L21 YbAu2In: theory against experiment

Lattice constant a: calculated: DFT-PBEsol 6.829 Å | experiment: 6.86 Å
Volume: calculated: SevenNet-l3i5 (machine-learned potential) 21.55 Å³/atom; DFT-PBEsol 19.91 Å³/atom; DFT-PBE 21.69 Å³/atom; DFT-r2SCAN 20.93 Å³/atom; CHGNet 0.3.0 (machine-learned potential) 21.45 Å³/atom; r2SCAN+rVV10 20.49 Å³/atom | experiment: 20.18 Å³/atom (diffraction)